{"formula": "hexagonal TaWCo4(10-10)", "sg": "P6_3mc", "case": "12.1-Å-thick slab", "xc": "DFT-r2SCAN", "mean density of states in a window of roughly ±0.2 eV centred on EF [states/eV per atom]": 1.308}
{"formula": "WCo2Al", "sg": "P4/mmm", "case": "(110) surface, 9.6 Å film", "xc": "DFT-r2SCAN", "surface energy [J m-2]": 3.0}
{"formula": "triclinic MgCd2Sn3O6", "sg": "P1", "case": "substitutional indium on the cadmium site (site 1 of 2), on 1 of 4 sublattice sites", "xc": "r2SCAN+rVV10", "remark": "doubtful: it includes the strain energy of another functional's geometry", "energy of substitution [eV]": 0.7}
{"formula": "tetragonal FeCoNi", "sg": "P4/mmm", "xc": "DFT-PBEsol", "bulk modulus B [GPa]": 209, "experiment": "FeCoNi (alloy, Fm-3m): bulk modulus = 177 GPa (from single-crystal sound velocities)"}
{"formula": "tetragonal ordered Mg0.4Cd0.2Zn0.4Se", "sg": "I-4m2", "case": "neutral vacant selenium site (next to 2 Cd and 2 Zn), 30-atom supercell", "xc": "DFT-r2SCAN", "average outward displacement of the defect's nearest neighbors [Å]": -0.284, "maximum host-atom displacement Δr_max [Å]": 0.763}
{"formula": "Zn2Cl3Br", "sg": "Pmm2", "case": "Se substituting for Cl (site 3 of 3), 1 in 12", "xc": "HSE06+D3", "computed largest energy gap near the Fermi level [eV]": 2.249, "computed energy gap between occupied and unoccupied states [eV]": 2.249, "net magnetic moment of the simulation cell (spin only) [Bohr magnetons]": 1, "maximum site-projected spin moment [Bohr magnetons]": 0.554}
{"formula": "tetragonal RbCuC2", "sg": "P4_2/mmc", "case": "substitutional strontium on the rubidium site, on 1 of 8 sublattice sites", "xc": "MACE-MPA-0 (machine-learned potential)", "energy of substitution [eV]": -0.3}
{"formula": "tetragonal Hf3Si2", "sg": "P4/mbm", "case": "substitutional lead on the silicon site, on 1 of 12 sublattice sites", "xc": "r2SCAN+rVV10", "energy of substitution [eV]": 2.6}
{"formula": "Ba2Sr2Ca3", "sg": "P-1", "case": "(001) surface, 17.4 Å film", "xc": "DFT-r2SCAN", "mean nearest-neighbour distance [Å]": 3.946, "distance between the top and bottom atomic planes of the slab [Å]": 16.70, "minimum nearest-neighbour distance [Å]": 3.878}
{"formula": "triclinic Ge3Se5O", "sg": "P1", "xc": "SevenNet-0 (machine-learned potential)", "bulk modulus B [GPa]": 25}
{"formula": "orthorhombic RaSrCdSb2(010)", "sg": "Cmc2_1", "case": "9.4-Å-thick slab", "xc": "HISS", "computed minimum direct energy gap [eV]": 1.010}
{"formula": "SnGeTe3", "sg": "P-31m", "case": "neutral Sn vacancy, 30-atom cell", "xc": "rVV10", "mean density of states in a window of roughly ±0.4 eV centred on EF [states/eV per atom]": 0.543}
{"formula": "tetragonal Cs2IBr3F2", "sg": "I4mm", "xc": "DFT-r2SCAN", "CBM effective mass [m_0]": 0.48}
{"formula": "tetragonal Y2Sc2O", "sg": "P4/mmm", "case": "substitutional indium on the scandium site (12-fold site), on 1 of 12 sublattice sites", "xc": "r2SCAN+SOC", "mean density of states in a window of roughly ±0.4 eV centred on EF [states/eV per atom]": 0.993}
{"formula": "cubic Ra2ScSbO6", "sg": "Fm-3m", "xc": "PET-MAD-S 1.6 (machine-learned potential)", "average volume per atom [Å^3/atom]": 15}
{"formula": "monoclinic Ag4ZnIn2(100)", "sg": "C2/m", "case": "11.9-Å-thick slab", "xc": "DFT-HSE06", "computed band-gap energy [eV]": 0.0}
{"formula": "orthorhombic Sr2Rh4ZnGa3", "sg": "C222", "xc": "BEEF-vdW", "mean density of states in a window of roughly ±0.4 eV centred on EF [states/eV per atom]": 0.381}
{"formula": "monoclinic Ba2Sc2O5", "sg": "Cm", "case": "substitutional nitrogen on the oxygen site (4-fold site), on 1 of 20 sublattice sites", "xc": "DFT-r2SCAN", "computed energy gap between occupied and unoccupied states [eV]": 1.215}
{"formula": "tetragonal Nb3Ni2(110)", "sg": "I4/mmm", "case": "9.0-Å-thick slab", "xc": "rev-vdW-DF2", "mean density of states in a window of roughly ±0.2 eV centred on EF [states/eV per atom]": 1.180}
{"formula": "GdTl9Te6", "sg": "I4/m", "xc": "DFT-PBEsol", "unit cell dimension a [Å]": 8.782, "cell length c [Å]": 13.02, "experiment": "a = 8.87, c = 13.066 Å (295 K, powder X-ray diffraction)"}
{"formula": "rhombohedral ordered Cd0.6Hg0.4S0.2Te0.8", "sg": "R3m", "xc": "DFT-HSE06", "enthalpy of formation [eV/atom]": -0.5}
{"formula": "cubic Mn2RuSn(110)", "sg": "F-43m", "case": "6.4-Å-thick slab", "xc": "DFT (LDA)", "workfunction [eV]": 4.7}
{"formula": "beta-cuprous iodide", "sg": "P-3m1", "case": "freestanding sheet, 2-layer stack", "xc": "v2-sregTM", "ionisation energy [eV]": 4.9, "experiment": "CuI (F-43m): ionisation energy = 6 eV (photoemission threshold)"}
{"formula": "ZrTiAs2", "sg": "R3m", "case": "neutral As-on-Zr antisite, 28-atom cell", "xc": "DFT-r2SCAN", "average outward displacement of the defect's nearest neighbors [Å]": -0.010, "maximum host-atom displacement Δr_max [Å]": 0.132}